Computed values

Q: What does HISS+SOC give for the (110) face of Bi2SeO6 (Ccce) (5.3 Å thick layer)?
A: The calculated E_gap is 4.59 eV.

Task: estimate the HSE03 result for the (010) surface of LaAuS2 (C2/m) (9.2 Å film).
Answer: calculated E_gap 2.39 eV

Q: What does r²SCAN+D3(BJ)-ATM give for the (110) surface of SrCaAg2 (P4/mmm) (10.6 Å film)?
A: The calculated E_gap is 0.00 eV.

Q: What does hybrid DFT (HSE06) give for the (100) face of NaBaAgSnSe4 (I-4) (7.4 Å thick layer)?
A: The calculated E_gap is 2.58 eV.

Task: estimate the hybrid DFT (HSE06) result for the (11-20) face of Co2Ni7 (P-31m) (4.2 Å thick layer).
Answer: calculated E_gap 0.00 eV

Q: What does HSEsol give for the (001) surface of Pt2Ni8Ga (C2/m) (10.9 Å film)?
A: The calculated E_gap is 0.00 eV.

Task: estimate the HISS result for Mg2CdS2Se (Cmc2_1).
Answer: calculated E_gap 3.87 eV

Task: estimate the DFT-PBEsol result for a thin film exposing the (11-20) face of Y2PtTe (around 12 Å in thickness, indices relative to the ordered structure's axes, outermost Pt exchanged for Pd).
Answer: calculated E_gap 0.00 eV

Task: estimate the DFT (LDA) result for a two-dimensional crystal of orthorhombic copper germanate (2L) (remark: not the ground state).
Answer: calculated E_gap 0.00 eV
When bulk CuGeO3 (orthorhombic chain germanate, Pmma) is measured, the band gap is 3.5 eV (optical absorption).

Q: What does DFT-PBEsol give for a (010) film of BaSr2FeO5 (about 12 Å thick (on the ordered crystal's own axes), with S for the outermost O)?
A: The calculated E_gap is 0.00 eV.

Q: What does r²SCAN+D3(BJ) give for the (11-20) surface of MgTi2C (R-3m) (4.6 Å film)?
A: The calculated E_gap is 0.00 eV.

Q: What does BEEF-vdW give for Co2NiAgAl4 (Cmmm)?
A: The calculated E_gap is 0.00 eV.

Task: estimate the hybrid DFT (HSE06) result for Ba3Zn2Ge4 (C2/m).
Answer: calculated E_gap 0.00 eV

Task: estimate the HSE06+D3 result for a two-dimensional crystal of Ca2SCl2 (R-3m) (2L).
Answer: calculated E_gap 4.92 eV

Task: estimate the hybrid DFT (HSE06) result for TiSb3P (Pm).
Answer: calculated E_gap 0.00 eV

Q: What does HSE03 give for the (110) surface of MnCo5 (P4/mmm) (3.4 Å film)?
A: The calculated E_gap is 0.00 eV.

Task: estimate the hybrid DFT (HSE06) result for CdNbVO6 (Amm2).
Answer: calculated E_gap 4.08 eV

Task: estimate the HSE12s result for the (101) face of CaCu4Zn2 (I4/mmm) (11.7 Å thick layer).
Answer: calculated E_gap 0.00 eV

Task: estimate the r²SCAN+SOC result for the (010) face of La6SbTe3S2 (C2/m) (13.0 Å thick layer).
Answer: calculated E_gap 0.00 eV

Task: estimate the rev-vdW-DF2 result for a sheet of Sn3S4Se2 (C2/m) (1 layer).
Answer: calculated E_gap 0.91 eV

Task: estimate the HSEsol result for a sheet of CaGe2As2 (R-3m) (2 layers).
Answer: calculated E_gap 0.32 eV

Q: What does DFT-PBEsol give for MnPt5 (Cmmm)?
A: The calculated E_gap is 0.00 eV.

Task: estimate the HSE06+D3 result for a two-dimensional crystal of vanadium(III) chloride (VCl3) (P-31m) (2L).
Answer: calculated E_gap 2.57 eV
As measured, VCl3 (R-3) has a band gap of 2.08 eV (film, 1 layer, 4.3 K, scanning tunnelling spectroscopy).

Q: What does M06-SX give for PdPtSe2O6 (P-1)?
A: The calculated E_gap is 3.34 eV.

Q: What does TM give for the (100) face of Mg3Ge2 (P4_32_12) (10.6 Å thick layer)?
A: The calculated E_gap is 0.00 eV.

Q: What does hybrid DFT (HSE06) give for Cr2Rh3Zn (P4/mmm)?
A: The calculated E_gap is 0.00 eV.

Q: What does PBEsol+D3 give for CdCl2-type cadmium bromide?
A: The calculated E_gap is 2.63 eV.
When it is measured, the optical gap is 4.96 eV (lowest exciton absorption band).

Task: estimate the hybrid DFT (HSE06) result for the (110) face of Hf3Au5 (P4/mmm) (4.9 Å thick layer).
Answer: calculated E_gap 0.00 eV

Task: estimate the r²SCANh+SOC result for Cs2In3 (I4/mmm) (remark: doubtful: the k-mesh, or the interpolation on it, may be too coarse).
Answer: calculated E_gap 0.27 eV

Task: estimate the HISS result for Y2SiS (I41/amd).
Answer: calculated E_gap 0.00 eV

Task: estimate the DFT-PBEsol result for the (001) face of Ag2In (Cmcm) (7.2 Å thick layer).
Answer: calculated E_gap 0.00 eV

Q: What does PBEsol+DMFT give for FePd2Cu (I4/mmm)?
A: The calculated E_gap is 0.00 eV.